Simulation summary

According to DFT (PBEsol), Ni<sub>3</sub>CuAl<sub>4</sub> (P4/mmm, no. 123) (-1.5% uniaxial deformation along [001]) has a mean transverse strain of 0.551 %.
At the SCAN level, Pb<sub>2</sub>HfTiO<sub>6</sub> (P4mm, no. 99) (+2% (001) biaxial strain, out-of-plane dimension fixed) (remark: doubtful) shows a mean electron mass of 1.12 m_e.
According to DFT (PBEsol), In2NAs (Pm) has a mean distance from the In site to its first shell of neighbours of 2.303 Å.
According to DFT (PBEsol), LuCrO3 (Pnma) (+3% biaxial strain in the (001) plane) (remark: not the ground state) has a calculated band gap of 1.08 eV.
At the GFN1-xTB (tight binding) level, GeSi<sub>5</sub>N<sub>8</sub> (Pm, no. 6) (-3% equibiaxial strain in (001)) shows a hole mass (harmonic mean over directions) of 2.006 m_e, an energy relative to the unstrained cell of 21.58 meV/atom and a mean in-plane stress, positive in tension of -10.19 GPa.
According to PBE+D3(BJ), WVS4 (P-6m2) (-0.5% biaxial strain in the (0001) plane) has a lattice constant a of 3.133 Å, a lattice constant c of 11.88 Å, a density of 5.972 g/cm³, a mean distance to the nearest neighbour of 2.370 Å, a shortest distance from S to its first shell of neighbours of 2.339 Å and a longest distance from S to its first shell of neighbours of 2.402 Å.
According to r2SCAN meta-GGA, bismuth vanadate (BiVO<sub>4</sub>) (P-4m2, no. 115) (fixed BiTaO<sub>4</sub> cell) has a net moment of 0.00 μB/atom.
According to SevenNet-l3i5 (machine-learned potential), Mg<sub>3</sub>CdF<sub>8</sub> (C2/m, no. 12) has an energy of formation of -3.22 eV/atom.
At the r2SCAN meta-GGA level, Nb<sub>4</sub>Ni<sub>3</sub>P<sub>8</sub> (P-4m2, no. 115) (remark: doubtful: it includes the strain energy of another functional's geometry) shows an energy of formation of -0.65 eV/atom.
According to r2SCAN+rVV10, 6H-lead iodide (P3m1, no. 156) has a bulk modulus of 14 GPa. In experiments on PbI2 (P-3m1), the bulk modulus is 15.3 GPa.
At the DFT (PBE) level, Sc<sub>2</sub>YAl<sub>2</sub>N<sub>5</sub> (C2/m, no. 12) shows a hole mass (harmonic mean over directions) of 0.423 m_e.
According to PBE+D3(BJ), WNbO<sub>4</sub> (P-6m2, no. 187) (-3% equibiaxial strain in (0001)) (remark: doubtful) has an energy relative to the unstrained cell of 44.16 meV/atom.
According to DFT (PBE), HfWO5 (I4mm) (remark: doubtful) has a hole mass (harmonic mean over directions) of 1.626 m_e.
According to DFT (PBE), a sheet of WSTe (remark: doubtful) has an ionization energy of 4.30 eV.
According to MACE-MPA-0 (machine-learned potential), magnesium silicon phosphide (MgSiP<sub>2</sub>) (Pna2<sub>1</sub>, no. 33) has a volume of 21.2 Å³/atom. In experiments on MgSiP2 (I-42d), the volume is 20.65 Å³/atom (diffraction).
At the r2SCAN meta-GGA level, NbZrTi<sub>2</sub>O<sub>8</sub> (I-4m2, no. 119) shows a net moment of 0.08 μB/atom.
At the DFT (PBEsol) level, LaCeO<sub>3</sub> (P3m1, no. 156) (+2.4% equibiaxial strain in (0001)) shows a lattice constant a of 3.944 Å, a lattice constant c of 5.821 Å, a density of 6.925 g/cm³, a mean distance to the nearest neighbour of 2.387 Å, a shortest distance from La to its first shell of neighbours of 2.378 Å and a longest distance from La to its first shell of neighbours of 2.676 Å.
According to DFT (PBE), a sheet of tantalum disulfide (TaS<sub>2</sub>) has a work function of 5.13 eV.
According to DFT (PBE), TaNbP<sub>2</sub> (P-6m2, no. 187) (pressurized to 8 GPa) has a volume of 15.4 Å³/atom.
At the r2SCAN meta-GGA level, PbNbO<sub>3</sub> (Pm-3m, no. 221) shows a density of states within about 0.2 eV of the Fermi level of 0.395 states/eV per atom.
According to DFT (PBEsol), FePt<sub>2</sub>Ni<sub>3</sub> (P4/mmm, no. 123) (+2% (001) biaxial strain, out-of-plane dimension fixed) has a density of states within about 0.2 eV of the Fermi level of 1.337 states/eV per atom, a spin polarisation near the Fermi level of -58.94 %, a largest spin moment on one atom of 2.813 μB, an energy relative to the unstrained cell of 14.95 meV/atom and a mean in-plane stress, positive in tension of 9.411 GPa.
According to r2SCAN meta-GGA, HgPb<sub>2</sub>Sn (Cm, no. 8) has a volume of 28.7 Å³/atom.
At the revPBE level, rubidium hydroxide (RbOH) (Cmcm, no. 63) (+2% (001) biaxial strain, out-of-plane dimension fixed) (remark: doubtful: it relaxed to a cell whose proportions differ from the given one's by over 8%) shows an energy relative to the unstrained cell of 1.417 meV/atom and a mean in-plane stress, positive in tension of 0.501 GPa.
According to DFT (PBEsol), TiWSiGe (Pmm2) has an energy of formation of -0.28 eV/atom.
At the revPBE level, a sheet of tin selenide (SnSe) shows a lowest optical phonon at the zone centre (negative if imaginary) of 50.19 cm⁻¹.
According to HSE06@PBE, Ge<sub>5</sub>Si<sub>3</sub> (Pmm2, no. 25) has a calculated smallest direct gap of 1.143 eV.
According to DFT (PBEsol), TiPdPt<sub>2</sub>Si<sub>3</sub>Ge (Pm, no. 6) has a density of states within about 0.2 eV of the Fermi level of 0.521 states/eV per atom.
According to DFT (PBEsol), Co2FeTl (Fm-3m) (on the lattice of Co2FeAl) (remark: doubtful) has a density of states within about 0.2 eV of the Fermi level of 0.426 states/eV per atom, a mean Fermi velocity of 4.452 10⁵ m/s and a spin polarisation near the Fermi level of -11.57 %.
At the PET-OMat-S (machine-learned potential) level, Hf<sub>6</sub>WGa<sub>2</sub> (P-62m, no. 189) shows a shear modulus (Hill average) of 37.79 GPa, a Young's modulus (Hill average) of 102.0 GPa, an elastic constant C11 of 158.3 GPa, an elastic constant C12 of 83.00 GPa, an elastic constant C13 of 104.3 GPa and an elastic constant C33 of 124.6 GPa.
According to DFT (PBE), Ga<sub>2</sub>AlSb<sub>3</sub> (Cm, no. 8) has a density of 4.887 g/cm³, a mean distance to the nearest neighbour of 2.690 Å, a lattice constant a of 16.32 Å, a lattice constant b of 4.394 Å, a lattice constant c of 10.48 Å and a β of the conventional cell of 105.9 °.
At the rev-vdW-DF2 level, In<sub>5</sub>Al<sub>2</sub>N<sub>7</sub> (C2, no. 5) (-1.6% equibiaxial strain in (001)) shows a calculated smallest direct gap of 0.623 eV.
According to DFT (PBEsol), FeTi2S4 (C2/m) has a lattice constant a of 12.23 Å, a lattice constant b of 3.319 Å, a lattice constant c of 5.672 Å, a density of 4.528 g/cm³, a mean distance to the nearest neighbour of 2.294 Å and a β of the conventional cell of 117.0 °. When it is measured, a = 5.95, b = 3.421, c = 11.497 Å (monoclinic Cr3S4-type, 300 K, I12/m1 setting, powder X-ray diffraction, on the paper's own axes) and the density is 3.95 g/cm³ (heideite).